First-principles data

| crystal | symmetry | system | theory | remark | highest zone-center phonon [cm-1] | observed |
|---|---|---|---|---|---|---|
| SnSe | - | two-dimensional crystal, cell parameters taken from GeSe | PBEsol | without LO-TO splitting | 189 | - |
| Li<sub>4</sub>Au<sub>2</sub>InSn | #160 | - | MACE-MPA-0 (machine-learned potential) | without LO-TO splitting | 331 | - |
| GeSi4C5 | I-4m2 | on the lattice of SnSi4C5 | PBE | without LO-TO splitting | 836 | - |
| tetragonal AgI | P4/nmm | +3% biaxial strain in the (001) plane, other dimensions held | PBE+D3 | without LO-TO splitting | 111 | AgI (P63mc): highest zone-centre phonon 112 cm⁻¹ (nanostructure, Raman scattering) |
| vacancy-ordered double perovskite K<sub>2</sub>SnBr<sub>6</sub> | #225 | under biaxial strain of -1.5% in the (110) plane, other dimensions fixed | PBE | without LO-TO splitting | 206 | - |
| wurtzite SiGe | P63mc | -1.5% uniaxial strain along [11-20] | PW91 | without LO-TO splitting | 405 | Si0.5Ge0.5 (diamond-type random alloy, Fd-3m): highest zone-centre phonon 490 cm⁻¹ (film, 300 K, Raman scattering) |
| PtS<sub>2</sub> | #164 | biaxially strained by +0.8% in the (0001) plane | GFN1-xTB (tight binding) | without LO-TO splitting | 266 | PtS2 (P-3m1): highest zone-centre phonon 343 cm⁻¹ (film, Raman) |
| HfNbCN | P3m1 | - | PET-OMAD-S (machine-learned potential) | without LO-TO splitting | 657 | - |
| ScYGa2N4 | Pm | - | PET-OMat-S (machine-learned potential) | without LO-TO splitting | 655 | - |
| ZnSnO<sub>2</sub> | #107 | - | SevenNet-0+D3(BJ) (machine-learned potential) | without LO-TO splitting | 464 | - |
| YRh<sub>2</sub>Si<sub>2</sub> | #139 | - | PBEsol | without LO-TO splitting | 458 | - |
| ordered ScTe<sub>0.5</sub>Se<sub>0.5</sub> | #156 | - | PBE+D3(BJ) | without LO-TO splitting | 275 | - |